r2SCAN+rVV10 predicts that BaAgBi (P63/mmc) has a calculated energy band gap of 0.00 eV. HSE06 gives Pb2MoO5 (C2/m) a calculated energy band gap of 4.08 eV. In experiments on Pb2MoO5 (C2/m), the band gap is 4.25 eV (single crystal, optical absorption edge).